Simulation summary

compound  symmetry  system  theory  computed E_gap [eV]  experimental value
α-BiB3O6  -  +0.75% biaxial strain in the (100) plane  HSE06 hybrid DFT  5.3  unstrained BiB3O6 (C2): band gap = 4.55 eV (single crystal)
rhombohedral ScZnInO4  R3m  +1.5% biaxial strain in the (0001) plane, other dimensions held  rev-vdW-DF2  1.6  -
SiCO4  P2  +3% biaxial strain in the (001) plane  r2SCAN meta-GGA  6.9  -
trigonal Se  P3_121  -  HSE06@PBE  1.7  band gap = 1.74 eV